First-principles data

Formula  Symmetry  System  Method  Result  lab value
V6GaSi  Pm-3  -4.5% biaxial strain in the (001) plane  LAK  density of states N(E) averaged over approximately E_F ± 0.2 eV 1.102 states/eV per atom; elastic strain energy 54.22 meV/atom; mean in-plane stress (negative in compression) -18.11 GPa  -
half-Heusler ZrCoBi  -  -  PET-OMat-S (machine-learned potential)  softest optical mode frequency at q = 0 (negative if unstable) 170.2 cm^-1  -
ordered Si2.5Ge0.5N4  Pm  (001) in-plane biaxial strain of +1.5%  GFN1-xTB (tight binding)  electron effective mass 0.96 m₀  -
YTiO3  P63/mmc  -  rSCAN  density of states N(E) averaged over approximately E_F ± 0.2 eV 0.493 states/eV per atom; spin polarization P close to the Fermi level 60.10 %; maximum spin magnetic moment on a single atom 0.462 μB  YTiO3 (Pnma): ordered moment 0.753 μB (for Ti, 2 K, neutron powder diffraction)